HgZnSSe [P63mc]
functional: BEEF-vdW
remark: doubtful: the gap is so narrow that the bands may be inverted
hole eff. mass (directional harmonic avg.): 0.079 m₀

Sr2TeSe2 [I4/mmm]
functional: DFT (PBEsol)
hole eff. mass (directional harmonic avg.): 0.514 m₀

CsBe4As3 [P4/mmm]
functional: r²SCAN+SOC
hole eff. mass (directional harmonic avg.): 0.264 m₀

weberite-type La3NbO7 [Pnma], +1.2% biaxial strain in the (100) plane
functional: r²SCAN+SOC
remark: doubtful
hole eff. mass (directional harmonic avg.): 3.290 m₀

Kr [P63/mmc]
functional: r²SCAN+rVV10
hole eff. mass (directional harmonic avg.): 1.932 m₀

Sr4MgSe5 [I4/mmm], on the lattice of Sr4MgS5
functional: DFT (PBEsol)
hole eff. mass (directional harmonic avg.): 0.392 m₀

calcite-type InBO3 [R-3c], -2% uniaxial strain along [1-100]
functional: DFT (PBEsol)
hole eff. mass (directional harmonic avg.): 1.404 m₀
elastic strain energy: 3.062 meV/atom
uniaxial stress σ (positive in tension): -4.471 GPa

Zn2SnHfO6 [R3]
functional: r2SCAN meta-GGA
remark: doubtful
hole eff. mass (directional harmonic avg.): 3.793 m₀

BaTiS4 [C2/c], +1% biaxial strain in the (100) plane
functional: WC
remark: doubtful
hole eff. mass (directional harmonic avg.): 1.075 m₀

BaZrPbO5 [C2/c], +1% biaxial strain in the (100) plane, other dimensions held
functional: r2SCAN meta-GGA
remark: doubtful
hole eff. mass (directional harmonic avg.): 1.183 m₀

C6H16Al2Cl4N2 [P-1]
functional: DFT-LDA
hole eff. mass (directional harmonic avg.): 2.742 m₀

Hf2TiSiO8 [P2/m], at 9 GPa
functional: rev-vdW-DF2
hole eff. mass (directional harmonic avg.): 1.824 m₀

ilmenite-type zinc metastannate [R-3]
functional: r2SCAN meta-GGA
hole eff. mass (directional harmonic avg.): 2.662 m₀

Sr2MnWO6 [P2_1/c], +2.4% biaxial strain in the (100) plane, other dimensions held
functional: DFT (PBEsol)
remark: not the ground state; doubtful
hole eff. mass (directional harmonic avg.): 0.697 m₀

beta-NaFeO2-type zinc germanium nitride
functional: DFT (PBEsol)
hole eff. mass (directional harmonic avg.): 0.509 m₀

Fr4NaAg3S4 [C2/m], at 2 GPa
functional: r2SCAN meta-GGA
hole eff. mass (directional harmonic avg.): 1.105 m₀

K2CuC2O6 [Fdd2], at 6 GPa
functional: HISS
remark: doubtful: the result may have an error that comes from the set-up or the analysis
hole eff. mass (directional harmonic avg.): 3.837 m₀

Ag2HfSO6 [Fm-3m]
functional: HLE17
hole eff. mass (directional harmonic avg.): 2.308 m₀

C3H9ClSi [P2_1/m]
functional: rVV10
remark: doubtful
hole eff. mass (directional harmonic avg.): 1.885 m₀

CdZn4S2Se3 [Imm2]
functional: PBEsol+D3(BJ)
hole eff. mass (directional harmonic avg.): 0.306 m₀

CsInCdCl6 [P312]
functional: DFT-LDA
remark: doubtful
hole eff. mass (directional harmonic avg.): 5.804 m₀

CsMnSb [P4/nmm]
functional: vdW-DF-C09
hole eff. mass (directional harmonic avg.): 0.857 m₀
largest local magnetic moment (spin contribution): 4.050 Bohr magnetons
expt.: ordered moment 4.31 μB (powder, for Mn, 10 K, neutron diffraction)

Al4B2N4AsP [Cm], on the lattice of Ga4B2N4AsP
functional: DFT (PBEsol)
hole eff. mass (directional harmonic avg.): 0.408 m₀

C17H10N5O8Te4 [P-1]
functional: rMS-RPBEl
hole eff. mass (directional harmonic avg.): 1.009 m₀